Calculated properties

AlScN2 in P-4m2 | PBEsol (remark: without LO-TO splitting) | highest phonon wavenumber at q = 0 (without LO–TO splitting): 655 cm⁻¹
MoP in P-6m2 | PBEsol (remark: without LO-TO splitting) | highest phonon wavenumber at q = 0 (without LO–TO splitting): 411 cm⁻¹ [lab value: highest zone-centre phonon = 409 cm⁻¹ (single crystal, Raman at room temperature)]
Hf2CO in R-3m | PBEsol (remark: without LO-TO splitting) | highest phonon wavenumber at q = 0 (without LO–TO splitting): 674 cm⁻¹
TiTaZrAl5 in P4/mmm | PBEsol (remark: without LO-TO splitting) | highest phonon wavenumber at q = 0 (without LO–TO splitting): 319 cm⁻¹
AgCuAl in P3m1 | SevenNet-0 (machine-learned potential) (remark: without LO-TO splitting) | highest phonon wavenumber at q = 0 (without LO–TO splitting): 321 cm⁻¹
NbTaC2 in P-3m1 | PET-OMAD-S (machine-learned potential) (remark: without LO-TO splitting) | highest phonon wavenumber at q = 0 (without LO–TO splitting): 657 cm⁻¹
Ba2NCl in R-3m | LDA (remark: without LO-TO splitting) | highest phonon wavenumber at q = 0 (without LO–TO splitting): 372 cm⁻¹
AgYO2 in P6_3/mmc | PBEsol (remark: without LO-TO splitting) | highest phonon wavenumber at q = 0 (without LO–TO splitting): 653 cm⁻¹